## rhombohedral magnesium fluorosilicate (MgSiF6) (space group R-3, #148)
DD-r²SCANH results
calculated band gap: 14.81 eV

## V2C (space group Pnma)
r²SCAN results
volume: 10.8 Å³ per atom
experiment: V2C (Pbcn): volume 10.99 Å³/atom (diffraction)

## orthorhombic aluminum phosphide (AlP) (space group Aem2, #39)
r²SCANh results
calculated least direct gap: 3.29 eV
density: 2.22 g/cm³
experiment: AlP (F-43m): smallest direct gap 3.56 eV (300 K); AlP (cubic, F-43m): density 2.4 g/cm³ (300 K)

## orthorhombic Y3FeO6 (space group Cmc21, #36)
r²SCAN results
formation energy: -3.33 eV per atom

## monoclinic OH2I3Cl (space group P21, #4)
r²SCAN+D4 results
net magnetic moment: 0.00 μB per atom

## orthorhombic chromium(II) sulfide (CrS) (space group Cccm, #66)
r²SCAN+rVV10 results
density: 3.68 g/cm³
energy above competing phases: 135 meV/atom
cohesive energy: 4.18 eV/atom
experiment: CrS (monoclinic, C2/c): density 4.14 g/cm³; CrS (phase not stated): cohesive energy 824 kJ/mol (heats of formation)

## rhombohedral barium nitride hydride (Ba2NH) (space group R-3m, #166)
r²SCAN+rVV10 results
density: 5.11 g/cm³
energy above competing phases: 19 meV/atom
cohesive energy: 3.61 eV/atom

## orthorhombic LiLaS2 (space group Cmmm, #65)
HSE06 results
formation energy: -1.97 eV per atom

## monoclinic NaNi2AlO6 (space group C2/m, #12)
r²SCAN+rVV10 results
volume: 11.1 Å³ per atom

## tetragonal Cs2PbPdCl6 (space group I4/mmm, #139), no spin
r²SCAN+rVV10 results
density: 4.42 g/cm³
cohesive energy: 3.28 eV/atom
states at Fermi level: 0.179 per eV per atom

## tetragonal Zr3Ni4Sb2As2 (space group I-42m, #121)
r²SCAN results
density: 7.22 g/cm³
energy above competing phases: 49 meV/atom
cohesive energy: 4.98 eV/atom

## TlSe-type KInS2
r²SCAN+rVV10 results
density: 3.64 g/cm³
energy above competing phases: 9 meV/atom
cohesive energy: 3.58 eV/atom

## trigonal Ta2CH2 (space group P-3m1, #164)
r²SCAN results
net magnetic moment: 0.00 μB per atom

## monoclinic Li3SbSI4 (space group P21, #4)
HSE06 results
calculated band gap: 2.88 eV

## rhombohedral Zr2Pd3CuIn2 (space group R3m, #160)
r²SCAN results
shear modulus: 33 GPa
Young's modulus: 93 GPa

## cubic Sc2ZnGa (space group Fm-3m, #225)
r²SCAN results
density: 5.06 g/cm³
energy above competing phases: 2 meV/atom
cohesive energy: 3.65 eV/atom
states at Fermi level: 0.65 per eV per atom